Tl2SeO4 [Pnma, orthorhombic] by r²SCAN -> cell length a 8.008 Å, b-axis lattice constant 5.874 Å, lattice parameter c 11.257 Å; vs lab value: a = 7.927, b = 6.086, c = 10.934 Å (291 K, diffraction, on the paper's own axes)
CuSe3Br [Pmna] by AM05 -> modulus of elasticity in shear (isotropic) 8.17 GPa, E_iso 21.1 GPa, Poisson coefficient ν in the isotropic approximation 0.292, C11 68.9 GPa, C12 8.9 GPa, C13 15.6 GPa
monoclinic NaNiO2 by BEEF-vdW, Reuss's bound, as under hydrostatic pressure -> bulk modulus B 100 GPa; vs lab value: bulk modulus 119.6 GPa (monoclinic Jahn-Teller distorted layered, 290 K, high-pressure neutron powder diffraction)
cubic BAs by PBE+D3 -> high-frequency dielectric constant ε_∞ 9.74
C15 LuRh2 by HSE -> formation energy from the elements -0.85 eV atom⁻¹
alpha-Ta5Si3 [I4/mcm, tetragonal] by optB88-vdW -> cell length a 6.558 Å, lattice parameter c 11.927 Å; vs lab value: a = 9.88 Å (T1, tetragonal)
α-MoSi2 by B3LYP -> bulk modulus B 198 GPa; vs lab value: bulk modulus 193.5 GPa (tetragonal, about 96% dense, 6.041 g/cc)
PtAs2 (platinum arsenide) [Pa-3, cubic] by HSE -> volume 17.8 Å3/atom; vs lab value: volume 17.70 Å³/atom (diffraction)
helvine (Be3Mn4Si3O12S) by rVV10 -> Mn spin magnetic moment m_s 3.91 μ_B
CaTaO2N [Pmc21, orthorhombic] by HSE06+D3 -> formation energy from the elements -2.56 eV atom⁻¹
K2ReH9 [P-62m] by RPBE -> volume 13.5 Å3/atom; vs lab value: volume 12.23 Å³/atom (diffraction)
CsH2PO4 [P21/m] by r²SCANh -> volume 14.5 Å3/atom; vs lab value: volume 14.67 Å³/atom (diffraction)
BaIn2O4 [P21/c] by vdW-DF2 -> calculated direct band gap 1.00 eV; vs lab value: band gap 2.8 eV (monoclinic, powder, diffuse reflectance)
CeNiC2 (cerium nickel carbide) [Amm2, orthorhombic] by B3LYP -> net spin moment 0.27 μB/atom
wurtzite MgTe [P63mc] by BEEF-vdW -> cell length a 4.628 Å, lattice parameter c 7.565 Å; vs lab value: a = 4.53, c = 7.35 Å (wurtzite)
RbCoF3 [Pm-3m] by PBE+D3 -> Co spin magnetic moment m_s 2.50 μ_B; vs lab value: RbCoF3 (phase not stated): ordered moment 3 μB (for Co, 4.2 K)
Zn3P2S8 [P-4n2, tetragonal], r²SCAN-relaxed geometry by an optimally tuned hybrid with spin-orbit coupling -> calculated direct band gap 4.13 eV; vs lab value: band gap 3.12 eV (optical)
CrF2 (chromium fluoride) [P21/c, monoclinic] by HSEsol -> volume 12.8 Å3/atom; vs lab value: volume 12.96 Å³/atom (diffraction)
spinel CdCr2S4 [Fd-3m, cubic] by OFR2 -> Cr spin magnetic moment m_s 2.69 μ_B; vs lab value: ordered moment 3 μB (normal cubic spinel, single crystal, for Cr, 2 K, SQUID magnetometry)
Mg2Cu [Fddd] by GGA-PBEsol -> volume 17.6 Å3/atom; vs lab value: volume 18.22 Å³/atom (diffraction)
Sc5Sn3 intermetallic [P63/mcm, hexagonal] by RPBE -> net spin moment 0.00 μB/atom
rock salt LaS [Fm-3m, cubic] by r²SCAN -> modulus of elasticity in shear (isotropic) 41.4 GPa, C12 26.7 GPa, C13 26.7 GPa
rutile SnO2 [P42/mnm] by vdW-DF3-opt2 -> formation energy from the elements -1.82 eV atom⁻¹; vs lab value: formation enthalpy -580.7 kJ/mol (tetragonal, 298 K)
Ni2TiIn [Fm-3m] by optB88-vdW -> volume 14.3 Å3/atom